Y6ZnGeN8 (P-42m) | vdW-DF2 | volume: 18 Å³ per atom
Cd4Zn2Se2Te3S (#1) | Stillinger-Weber (force field) | volume: 28 Å³ per atom
Sr2WO5 (#15) | HSE06 | volume: 15 Å³ per atom
Ga5P2As2Sb (R3m), at 3 GPa | r²SCANh | volume: 22 Å³ per atom
CuInSb (Fmmm) | vdW-DF-C09 | volume: 21 Å³ per atom
GaAl5P5As (#8), at 2 GPa | PET-OMat-S (machine-learned potential) | volume: 21 Å³ per atom
GeSe2O6 (P21/c), +0.5% biaxial strain in the (100) plane | MACE-MPA-0+D3(BJ) (machine-learned potential) (remark: doubtful: it relaxed to a cell whose proportions differ from the given one's by over 8%) | volume: 14 Å³ per atom
TiTaCr4 (#216), -1% biaxial strain in the (110) plane | SCAN+rVV10 | volume: 13 Å³ per atom
LiPd2Cu9 (P-3m1) | HSE06 | volume: 13 Å³ per atom
In4P3Bi (#215) | revTPSS | volume: 29 Å³ per atom
Ni5Sn (#65) | HSE06 | volume: 12 Å³ per atom
CO2 (#62), at 1 GPa | PET-OMAD-S+D3(BJ) (machine-learned potential) | volume: 13 Å³ per atom [experimental value: CO2 (Pa-3) at ambient pressure: volume 14.82 Å³/atom (150 K, diffraction)]